First-principles data

Crystal, Symmetry, Case, measured, Functional, Result
Sc₂HfN, Immm, -, -, HSE06, density of states within about 0.2 eV of the Fermi level 0.466 states/eV per atom; mean Fermi velocity 3.901 10⁵ m/s
CdZn₄S₃Te₂, R3m, -, -, HISS, elastic Debye temperature 270.1 K
Hf3SSe4Te, P3m1, -, -, r²SCAN+D3(BJ), formation energy -1.50 eV per atom
BP, R-3m, -, "BP (F-43m): smallest direct gap 4.25 eV (film, photo- and electroreflectance)", r2SCAN, computed smallest direct gap 2.779 eV
Ga₃TeSe₂, Cm, -, -, HSE06+D3(BJ), computed smallest direct gap 1.456 eV; hole mass (harmonic mean over directions) 0.269 m_e; shear modulus (Hill average) 21.66 GPa; Young's modulus (Hill average) 53.77 GPa; Poisson's ratio (Hill average) 0.241
PbSi4C, Imm2, -2.4% uniaxial strain along [010], -, LDA, "density of states within about 0.2 eV of the Fermi level 0.280 states/eV per atom; energy relative to the unstrained cell 4.410 meV/atom; uniaxial stress, positive in tension -3.105 GPa"
GaVO₄, Cmcm, -, -, LDA, static dielectric constant 10.3
Rb₂LiIrO₆, Fm-3m, -, -, PBEsol, median energy of the optical transitions 1.637 eV; Poisson's ratio (Hill average) 0.328